DFT results

According to HSE12s, NiCoLa2O6 (R-3) has a largest single-site spin moment (m_max) of 1.689 μ_B.
According to r²SCAN+D3(BJ), Pt15MoN32 (R-3) (remark: doubtful: the moment doesn't fit the electron count, so bands are partly filled on this k-mesh) has a largest single-site spin moment (m_max) of 1.610 μ_B.
At the LDA level, VTiZr2S8 (P-3m1) shows a largest single-site spin moment (m_max) of 1.019 μ_B.
At the r²SCAN+D3(BJ) level, TiHfBr5I (Cm) shows a largest single-site spin moment (m_max) of 1.482 μ_B.
At the LDA level, O3-CrLiO2 (remark: not the ground state) shows a largest single-site spin moment (m_max) of 2.571 μ_B. As measured, it has an ordered moment of 2.68 μB (for Cr, give or take 0.13).
At the HSE06 level, the (110) surface of VNbO4 (C2/m) (11.0 Å film) shows a largest single-site spin moment (m_max) of 1.620 μ_B.
At the SCAN level, ReTl2Br6 (C2/m) (remark: not the ground state) shows a largest single-site spin moment (m_max) of 2.379 μ_B.
According to r2SCAN, the neutral V(Ti) defect (site 2 of 2) in Ti2HfSiO8 (Imm2) (supercell of 48 atoms) (remark: doubtful: the cell's symmetry or starting geometry may have kept it from a lower structure) has a largest single-site spin moment (m_max) of 0.573 μ_B.
At the HSE06 level, UGeO4 (I4_1/a) shows a largest single-site spin moment (m_max) of 1.692 μ_B.
At the PBEsol+SOC level, CeBr3 (P63/m) shows a largest single-site spin moment (m_max) of 0.925 μ_B and a largest absolute orbital contribution to an atom's magnetic moment of 0.872 μ_B.
According to PBEsol, the (001) surface of EuMoO4 (I41/a) (11.5 Å film) has a largest single-site spin moment (m_max) of 6.589 μ_B.
At the r2SCAN level, the (11-20) face of BiMnCsCl6 (P312) (d_slab = 10.2 Å) shows a largest single-site spin moment (m_max) of 4.533 μ_B.
According to HSE06, the neutral N(i) defect in Cr5S8 (C2/m) (supercell of 26 atoms) (remark: not the ground state) has a largest single-site spin moment (m_max) of 2.897 μ_B.
At the HSE12s level, Sm2CN2O2 (P-3m1) shows a largest single-site spin moment (m_max) of 4.890 μ_B.
At the HISS level, the Bi(Ta) defect in VWTa2S8 (P-6m2) (substituted fraction x = 1/6) shows a largest single-site spin moment (m_max) of 1.249 μ_B.
According to HSE06, the (100) face of orthorhombic MnBiO3 (d_slab = 5.6 Å) has a largest single-site spin moment (m_max) of 3.403 μ_B.
At the HISS level, VZrHfTe4Se2 (P1) shows a largest single-site spin moment (m_max) of 2.023 μ_B.
At the r²SCAN+D3(BJ)-ATM level, Ca7CuPt2O12 (C2) shows a largest single-site spin moment (m_max) of 0.626 μ_B.
At the Hartree-Fock level, MnBaP2Se8 (P-3) shows a largest single-site spin moment (m_max) of 4.580 μ_B.
At the r2SCAN level, M-fergusonite NbTbO4 shows a largest single-site spin moment (m_max) of 5.828 μ_B.
According to PBEsol, the (10-10) face of CuRh3Fe2 (P-3m1) (d_slab = 3.6 Å) (remark: doubtful: the cell's symmetry or starting geometry may have kept it from a lower structure) has a largest single-site spin moment (m_max) of 3.213 μ_B.
At the HSE12s level, the (110) face of Sn3Mn2O8 (C2/m) (d_slab = 10.5 Å) shows a largest single-site spin moment (m_max) of 4.410 μ_B.
At the r2SCAN level, Ca3Zn5Ru2O12 (R32) shows a largest single-site spin moment (m_max) of 1.486 μ_B.
According to r²SCAN+rVV10, MnNaK2Cl6 (I4/m) has a largest single-site spin moment (m_max) of 3.745 μ_B.